When Mg2Ge (Fm-3m) is measured, the Debye temperature is 492 K (single crystal, from elastic constants). Calculations on antifluorite Mg₂Ge (Fm3̄m, #225) with optB86b-vdW yield a longitudinal speed of sound of 5.99 km/s, a transverse speed of sound of 3.78 km/s and a Debye temperature of 445 K. In experiments on HfZn2 (Fd-3m), the Debye temperature is 289 K (calorimetric, low-temperature thermal measurement). With DFT (r2SCAN), we obtain for cubic Laves phase HfZn₂ a longitudinal speed of sound of 4.60 km/s, a transverse speed of sound of 2.69 km/s and a Debye temperature of 352 K. Experiment gives TiNiSn (F-43m) a Debye temperature of 417 K (calorimetric, low-temperature specific heat). Calculations on half-Heusler TiNiSn (F4̄3m, #216) with AM05 yield a longitudinal speed of sound of 5.68 km/s, a transverse speed of sound of 3.18 km/s and a Debye temperature of 412 K. Experimentally, Mg2Pb (Fm-3m) has a Debye temperature of 274 K. Calculations on antifluorite Mg₂Pb with r2SCAN+D4 yield a longitudinal speed of sound of 4.04 km/s, a transverse speed of sound of 2.50 km/s and a Debye temperature of 275 K. As measured, Cu3Au (Pm-3m) has a Debye temperature of 285 K (calorimetric, low-temperature limit). Calculations on L12 Cu₃Au (Pm3̄m, #221) with SCAN yield a longitudinal speed of sound of 4.35 km/s, a transverse speed of sound of 2.09 km/s and a Debye temperature of 296 K. Calculations on kagome Fe3Sn2 (R-3m) with r2SCAN+D3 yield a longitudinal speed of sound of 4.33 km/s, a transverse speed of sound of 2.44 km/s and a Debye temperature of 316 K. Experiment gives Pd2Si (P-62m) a Debye temperature of 337 K (calorimetric, low-temperature specific heat). Calculations on hexagonal Pd₂Si with optB88-vdW yield a longitudinal speed of sound of 5.04 km/s, a transverse speed of sound of 2.21 km/s and a Debye temperature of 296 K. When V3Ga (Pm-3n) is measured, the Debye temperature is 310 K (0 K, calorimetric, argon-quenched from 1250 °C). Calculations on A15 V3Ga (Pm-3n) with DFT (PBEsol) yield a longitudinal speed of sound of 5.50 km/s, a transverse speed of sound of 1.68 km/s and a Debye temperature of 242 K. In the lab, CsSCN (Pnma) shows a Debye temperature of 132 K (from elastic constants, from room-temperature ultrasonic elastic constants). With r2SCAN+D3, we obtain for CsSCN (Pnma, #62) a longitudinal speed of sound of 2.71 km/s, a transverse speed of sound of 1.35 km/s and a Debye temperature of 147 K. In experiments on SrAuSi3 (I4mm), the Debye temperature is 410 K (polycrystal, calorimetric, low-temperature specific heat). With optB86b-vdW, we obtain for SrAuSi₃ (I4mm, #107) a longitudinal speed of sound of 4.74 km/s, a transverse speed of sound of 2.56 km/s and a Debye temperature of 315 K. In experiments on CuInSe2 (I-42d), the longitudinal speed of sound is 3.77 km/s (diamond-like, literature experiment), the transverse speed of sound is 2.1 km/s (diamond-like, literature experiment) and the Debye temperature is 218 K (chalcopyrite). With vdW-DF2, we obtain for chalcopyrite CuInSe₂ (I4̄2d, #122) a longitudinal speed of sound of 3.63 km/s, a transverse speed of sound of 1.89 km/s and a Debye temperature of 204 K. Calculations on rutile CrO₂ (P4₂/mnm, #136) with r2SCAN+D3 yield a longitudinal speed of sound of 9.24 km/s, a transverse speed of sound of 5.00 km/s and a Debye temperature of 772 K.